DFT results

Compound & Space group & Functional & Remark & Result & measured \\
\hline
trigonal Cs$_{2}$TcF$_{6}$ & P-3m1 & r2SCAN meta-GGA & without scattering by spins & lattice thermal conductivity along a at 300 K by the Boltzmann equation in r2SCAN 1.13 W/(m K); lattice thermal conductivity along b at 300 K by the Boltzmann equation in r2SCAN 1.13 W/(m K); lattice thermal conductivity along c at 300 K by the Boltzmann equation in r2SCAN 0.81 W/(m K); mean lattice thermal conductivity with one isotope of each element at 300 K by the Boltzmann equation in r2SCAN 1.02 W/(m K); lattice thermal conductivity in its best direction at 300 K by the Boltzmann equation in r2SCAN 1.13 W/(m K) & - \\
monoclinic Bi$_{3}$ScSe$_{6}$ & P2$_{1}$/m & r2SCAN+rVV10 & - & lattice thermal conductivity along a at 300 K by the Boltzmann equation in r2SCAN 0.51 W/(m K); lattice thermal conductivity along b at 300 K by the Boltzmann equation in r2SCAN 0.94 W/(m K); lattice thermal conductivity along c at 300 K by the Boltzmann equation in r2SCAN 0.40 W/(m K); free path beyond which half of the heat is carried at 300 K by the Boltzmann equation in r2SCAN 5.6 nm; mean lattice thermal conductivity with one isotope of each element at 300 K by the Boltzmann equation in r2SCAN 0.63 W/(m K); share of the heat-carrying phonons' scattering that is by four-phonon collisions at 300 K by the Boltzmann equation in r2SCAN 10.5 % & - \\
orthorhombic Sr$_{2}$ZnS$_{3}$ & Pnma & r2SCAN+rVV10 & - & lattice thermal conductivity along a at 300 K by the Boltzmann equation in r2SCAN 2.01 W/(m K); lattice thermal conductivity along b at 300 K by the Boltzmann equation in r2SCAN 3.58 W/(m K); lattice thermal conductivity along c at 300 K by the Boltzmann equation in r2SCAN 1.71 W/(m K); free path beyond which half of the heat is carried at 300 K by the Boltzmann equation in r2SCAN 22.5 nm; mean lattice thermal conductivity with one isotope of each element at 300 K by the Boltzmann equation in r2SCAN 2.46 W/(m K); share of the heat-carrying phonons' scattering that is by four-phonon collisions at 300 K by the Boltzmann equation in r2SCAN 6.5 % & - \\
orthorhombic BaYCuS$_{3}$ & Cmcm & r2SCAN meta-GGA & - & lattice thermal conductivity along a at 300 K by the Boltzmann equation in r2SCAN 3.49 W/(m K); lattice thermal conductivity along b at 300 K by the Boltzmann equation in r2SCAN 1.71 W/(m K); lattice thermal conductivity along c at 300 K by the Boltzmann equation in r2SCAN 2.23 W/(m K); free path beyond which half of the heat is carried at 300 K by the Boltzmann equation in r2SCAN 15.2 nm; mean lattice thermal conductivity with one isotope of each element at 300 K by the Boltzmann equation in r2SCAN 2.49 W/(m K); share of the heat-carrying phonons' scattering that is by four-phonon collisions at 300 K by the Boltzmann equation in r2SCAN 14.5 % & - \\
rhombohedral WTe$_{2}$ (tungsten ditelluride) & R3m & r2SCAN+rVV10 & - & lattice thermal conductivity along a at 300 K by the Boltzmann equation in r2SCAN 27.33 W/(m K); lattice thermal conductivity along b at 300 K by the Boltzmann equation in r2SCAN 27.33 W/(m K); lattice thermal conductivity along c at 300 K by the Boltzmann equation in r2SCAN 1.95 W/(m K); free path beyond which half of the heat is carried at 300 K by the Boltzmann equation in r2SCAN 111.2 nm; mean lattice thermal conductivity with one isotope of each element at 300 K by the Boltzmann equation in r2SCAN 19.37 W/(m K); share of the heat-carrying phonons' scattering that is by four-phonon collisions at 300 K by the Boltzmann equation in r2SCAN 3.4 % & - \\
monoclinic La(CN$_{2}$)Cl & P2$_{1}$/m & r2SCAN meta-GGA & - & lattice thermal conductivity along a at 300 K by the Boltzmann equation in r2SCAN 4.03 W/(m K); lattice thermal conductivity along b at 300 K by the Boltzmann equation in r2SCAN 4.23 W/(m K); lattice thermal conductivity along c at 300 K by the Boltzmann equation in r2SCAN 2.83 W/(m K); free path beyond which half of the heat is carried at 300 K by the Boltzmann equation in r2SCAN 17.5 nm; mean lattice thermal conductivity with one isotope of each element at 300 K by the Boltzmann equation in r2SCAN 3.70 W/(m K); share of the heat-carrying phonons' scattering that is by four-phonon collisions at 300 K by the Boltzmann equation in r2SCAN 6.6 % & - \\
CuPt-ordered GaAs$_{0.5}$P$_{0.5}$ & R3m & r2SCAN meta-GGA & - & lattice thermal conductivity along a at 300 K by the Boltzmann equation in r2SCAN 43.44 W/(m K); lattice thermal conductivity along b at 300 K by the Boltzmann equation in r2SCAN 43.44 W/(m K); lattice thermal conductivity along c at 300 K by the Boltzmann equation in r2SCAN 39.32 W/(m K); free path beyond which half of the heat is carried at 300 K by the Boltzmann equation in r2SCAN 343.2 nm; mean lattice thermal conductivity with one isotope of each element at 300 K by the Boltzmann equation in r2SCAN 43.27 W/(m K); share of the heat-carrying phonons' scattering that is by four-phonon collisions at 300 K by the Boltzmann equation in r2SCAN 8.0 % & GaAs0.5P0.5 (alloy, F-43m): thermal conductivity = 0.14 W/(cm K) (polycrystal, 273 K, Te-, Se- or Si-doped, n = 2-4e18 cm-3) \\
trigonal CaSnTeO$_{6}$ & P312 & r2SCAN meta-GGA & - & lattice thermal conductivity along a at 300 K by the Boltzmann equation in r2SCAN 12.55 W/(m K); lattice thermal conductivity along b at 300 K by the Boltzmann equation in r2SCAN 12.55 W/(m K); lattice thermal conductivity along c at 300 K by the Boltzmann equation in r2SCAN 5.20 W/(m K); free path beyond which half of the heat is carried at 300 K by the Boltzmann equation in r2SCAN 41.3 nm; mean lattice thermal conductivity with one isotope of each element at 300 K by the Boltzmann equation in r2SCAN 10.35 W/(m K); share of the heat-carrying phonons' scattering that is by four-phonon collisions at 300 K by the Boltzmann equation in r2SCAN 3.7 % & - \\
monoclinic SnTeS & P2$_{1}$/c & r2SCAN+rVV10 & - & lattice thermal conductivity along a at 300 K by the Boltzmann equation in r2SCAN 0.86 W/(m K); lattice thermal conductivity along b at 300 K by the Boltzmann equation in r2SCAN 1.05 W/(m K); lattice thermal conductivity along c at 300 K by the Boltzmann equation in r2SCAN 1.62 W/(m K); free path beyond which half of the heat is carried at 300 K by the Boltzmann equation in r2SCAN 21.7 nm; mean lattice thermal conductivity with one isotope of each element at 300 K by the Boltzmann equation in r2SCAN 1.20 W/(m K); share of the heat-carrying phonons' scattering that is by four-phonon collisions at 300 K by the Boltzmann equation in r2SCAN 14.7 % & - \\
AgIn3As2S2 & P-4m2 & r2SCAN+rVV10 & - & lattice thermal conductivity along a at 300 K by the Boltzmann equation in r2SCAN 2.27 W/(m K); lattice thermal conductivity along b at 300 K by the Boltzmann equation in r2SCAN 2.27 W/(m K); lattice thermal conductivity along c at 300 K by the Boltzmann equation in r2SCAN 0.59 W/(m K); free path beyond which half of the heat is carried at 300 K by the Boltzmann equation in r2SCAN 11.2 nm; mean lattice thermal conductivity with one isotope of each element at 300 K by the Boltzmann equation in r2SCAN 1.71 W/(m K); share of the heat-carrying phonons' scattering that is by four-phonon collisions at 300 K by the Boltzmann equation in r2SCAN 36.0 % & - \\
cubic Cr$_{4}$GeSe$_{8}$ & F-43m & r2SCAN meta-GGA & without scattering by electrons or spins; metallic, and in good metals electrons carry most of the heat; the lattice part leaves out scattering by electrons, so may be too high & lattice thermal conductivity along a at 300 K by the Boltzmann equation in r2SCAN 7.61 W/(m K); lattice thermal conductivity along b at 300 K by the Boltzmann equation in r2SCAN 7.61 W/(m K); lattice thermal conductivity along c at 300 K by the Boltzmann equation in r2SCAN 7.61 W/(m K); mean lattice thermal conductivity with one isotope of each element at 300 K by the Boltzmann equation in r2SCAN 7.74 W/(m K); lattice thermal conductivity in its best direction at 300 K by the Boltzmann equation in r2SCAN 7.61 W/(m K) & - \\
monoclinic Cu$_{2}$HgSiSe$_{3}$S & Cm & r2SCAN meta-GGA & - & lattice thermal conductivity along a at 300 K by the Boltzmann equation in r2SCAN 1.37 W/(m K); lattice thermal conductivity along b at 300 K by the Boltzmann equation in r2SCAN 1.35 W/(m K); lattice thermal conductivity along c at 300 K by the Boltzmann equation in r2SCAN 1.14 W/(m K); free path beyond which half of the heat is carried at 300 K by the Boltzmann equation in r2SCAN 56.8 nm; mean lattice thermal conductivity with one isotope of each element at 300 K by the Boltzmann equation in r2SCAN 1.25 W/(m K); share of the heat-carrying phonons' scattering that is by four-phonon collisions at 300 K by the Boltzmann equation in r2SCAN 23.8 % & - \\
Be2PN3 & Cmc21 & r2SCAN meta-GGA & - & lattice thermal conductivity along a at 300 K by the Boltzmann equation in r2SCAN 96.47 W/(m K); lattice thermal conductivity along b at 300 K by the Boltzmann equation in r2SCAN 109.97 W/(m K); lattice thermal conductivity along c at 300 K by the Boltzmann equation in r2SCAN 137.24 W/(m K); free path beyond which half of the heat is carried at 300 K by the Boltzmann equation in r2SCAN 134.8 nm; mean lattice thermal conductivity with one isotope of each element at 300 K by the Boltzmann equation in r2SCAN 114.77 W/(m K); share of the heat-carrying phonons' scattering that is by four-phonon collisions at 300 K by the Boltzmann equation in r2SCAN 2.8 % & - \\
monoclinic CaGeTe$_{2}$ & Pm & r2SCAN meta-GGA & - & lattice thermal conductivity along a at 300 K by the Boltzmann equation in r2SCAN 3.05 W/(m K); lattice thermal conductivity along b at 300 K by the Boltzmann equation in r2SCAN 4.62 W/(m K); lattice thermal conductivity along c at 300 K by the Boltzmann equation in r2SCAN 2.30 W/(m K); free path beyond which half of the heat is carried at 300 K by the Boltzmann equation in r2SCAN 15.5 nm; mean lattice thermal conductivity with one isotope of each element at 300 K by the Boltzmann equation in r2SCAN 3.41 W/(m K); share of the heat-carrying phonons' scattering that is by four-phonon collisions at 300 K by the Boltzmann equation in r2SCAN 12.6 % & - \\
Cd2TeSe & R3m & r2SCAN meta-GGA & - & lattice thermal conductivity along a at 300 K by the Boltzmann equation in r2SCAN 4.34 W/(m K); lattice thermal conductivity along b at 300 K by the Boltzmann equation in r2SCAN 4.34 W/(m K); lattice thermal conductivity along c at 300 K by the Boltzmann equation in r2SCAN 4.25 W/(m K); free path beyond which half of the heat is carried at 300 K by the Boltzmann equation in r2SCAN 125.6 nm; mean lattice thermal conductivity with one isotope of each element at 300 K by the Boltzmann equation in r2SCAN 4.37 W/(m K); share of the heat-carrying phonons' scattering that is by four-phonon collisions at 300 K by the Boltzmann equation in r2SCAN 26.2 % & - \\
monoclinic Ca$_{2}$Ge$_{3}$O$_{8}$ & C2/m & r2SCAN meta-GGA & - & lattice thermal conductivity along a at 300 K by the Boltzmann equation in r2SCAN 7.41 W/(m K); lattice thermal conductivity along b at 300 K by the Boltzmann equation in r2SCAN 6.07 W/(m K); lattice thermal conductivity along c at 300 K by the Boltzmann equation in r2SCAN 10.00 W/(m K); free path beyond which half of the heat is carried at 300 K by the Boltzmann equation in r2SCAN 43.2 nm; mean lattice thermal conductivity with one isotope of each element at 300 K by the Boltzmann equation in r2SCAN 7.67 W/(m K); share of the heat-carrying phonons' scattering that is by four-phonon collisions at 300 K by the Boltzmann equation in r2SCAN 6.2 % & - \\
rhombohedral lanthanum aluminate & - & r2SCAN meta-GGA & - & lattice thermal conductivity along a at 300 K by the Boltzmann equation in r2SCAN 9.01 W/(m K); lattice thermal conductivity along b at 300 K by the Boltzmann equation in r2SCAN 9.01 W/(m K); lattice thermal conductivity along c at 300 K by the Boltzmann equation in r2SCAN 11.26 W/(m K); free path beyond which half of the heat is carried at 300 K by the Boltzmann equation in r2SCAN 4.1 nm; mean lattice thermal conductivity with one isotope of each element at 300 K by the Boltzmann equation in r2SCAN 9.77 W/(m K); share of the heat-carrying phonons' scattering that is by four-phonon collisions at 300 K by the Boltzmann equation in r2SCAN 10.7 % & thermal conductivity = 9 W/(m K) (295 K), thermal conductivity = 0.32 W/(cm K) (single crystal, substrate at superconducting YBCO bolometer operating temperature) \\
SrFeTeO6 & C2 & r2SCAN meta-GGA & without scattering by spins & lattice thermal conductivity along a at 300 K by the Boltzmann equation in r2SCAN 7.39 W/(m K); lattice thermal conductivity along b at 300 K by the Boltzmann equation in r2SCAN 6.86 W/(m K); lattice thermal conductivity along c at 300 K by the Boltzmann equation in r2SCAN 4.09 W/(m K); mean lattice thermal conductivity with one isotope of each element at 300 K by the Boltzmann equation in r2SCAN 6.15 W/(m K); lattice thermal conductivity in its best direction at 300 K by the Boltzmann equation in r2SCAN 7.39 W/(m K) & - \\
monoclinic SiTeS & P2$_{1}$/c & r2SCAN+D4 & - & lattice thermal conductivity along a at 300 K by the Boltzmann equation in r2SCAN 0.93 W/(m K); lattice thermal conductivity along b at 300 K by the Boltzmann equation in r2SCAN 1.64 W/(m K); lattice thermal conductivity along c at 300 K by the Boltzmann equation in r2SCAN 3.12 W/(m K); share of the heat-carrying phonons' scattering that is by four-phonon collisions at 300 K by the Boltzmann equation in r2SCAN 16.8 %; free path beyond which half of the heat is carried at 300 K by the Boltzmann equation in r2SCAN 21.0 nm; mean lattice thermal conductivity with one isotope of each element at 300 K by the Boltzmann equation in r2SCAN 1.86 W/(m K) & - \\
monoclinic Ag$_{2}$ZnSnTe$_{3}$Se & Cm & r2SCAN+rVV10 & without scattering by electrons & lattice thermal conductivity along a at 300 K by the Boltzmann equation in r2SCAN 1.28 W/(m K); lattice thermal conductivity along b at 300 K by the Boltzmann equation in r2SCAN 1.19 W/(m K); lattice thermal conductivity along c at 300 K by the Boltzmann equation in r2SCAN 1.00 W/(m K); mean lattice thermal conductivity with one isotope of each element at 300 K by the Boltzmann equation in r2SCAN 1.12 W/(m K); lattice thermal conductivity in its best direction at 300 K by the Boltzmann equation in r2SCAN 1.28 W/(m K) & - \\
wurtsalt ZnZrN$_{2}$ & P3m1 & r2SCAN meta-GGA & - & lattice thermal conductivity along a at 300 K by the Boltzmann equation in r2SCAN 8.31 W/(m K); lattice thermal conductivity along b at 300 K by the Boltzmann equation in r2SCAN 8.31 W/(m K); lattice thermal conductivity along c at 300 K by the Boltzmann equation in r2SCAN 7.46 W/(m K); free path beyond which half of the heat is carried at 300 K by the Boltzmann equation in r2SCAN 20.9 nm; mean lattice thermal conductivity with one isotope of each element at 300 K by the Boltzmann equation in r2SCAN 8.21 W/(m K); share of the heat-carrying phonons' scattering that is by four-phonon collisions at 300 K by the Boltzmann equation in r2SCAN 10.0 % & - \\
tetragonal SrMnSbF & P4/nmm & r2SCAN meta-GGA & without scattering by spins & lattice thermal conductivity along a at 300 K by the Boltzmann equation in r2SCAN 4.31 W/(m K); lattice thermal conductivity along b at 300 K by the Boltzmann equation in r2SCAN 4.31 W/(m K); lattice thermal conductivity along c at 300 K by the Boltzmann equation in r2SCAN 2.92 W/(m K); mean lattice thermal conductivity with one isotope of each element at 300 K by the Boltzmann equation in r2SCAN 3.86 W/(m K); lattice thermal conductivity in its best direction at 300 K by the Boltzmann equation in r2SCAN 4.31 W/(m K) & - \\
cubic Cd$_{6}$RhO$_{8}$ & Fm-3m & r2SCAN meta-GGA & without scattering by electrons or spins & lattice thermal conductivity along a at 300 K by the Boltzmann equation in r2SCAN 4.64 W/(m K); lattice thermal conductivity along b at 300 K by the Boltzmann equation in r2SCAN 4.64 W/(m K); lattice thermal conductivity along c at 300 K by the Boltzmann equation in r2SCAN 4.64 W/(m K); mean lattice thermal conductivity with one isotope of each element at 300 K by the Boltzmann equation in r2SCAN 4.70 W/(m K); lattice thermal conductivity in its best direction at 300 K by the Boltzmann equation in r2SCAN 4.64 W/(m K) & - \\
BaCu2SnS4 & P3121 & r2SCAN+rVV10 & - & lattice thermal conductivity along a at 300 K by the Boltzmann equation in r2SCAN 2.12 W/(m K); lattice thermal conductivity along b at 300 K by the Boltzmann equation in r2SCAN 2.12 W/(m K); lattice thermal conductivity along c at 300 K by the Boltzmann equation in r2SCAN 2.06 W/(m K); free path beyond which half of the heat is carried at 300 K by the Boltzmann equation in r2SCAN 72.6 nm; mean lattice thermal conductivity with one isotope of each element at 300 K by the Boltzmann equation in r2SCAN 2.11 W/(m K); share of the heat-carrying phonons' scattering that is by four-phonon collisions at 300 K by the Boltzmann equation in r2SCAN 8.0 % & - \\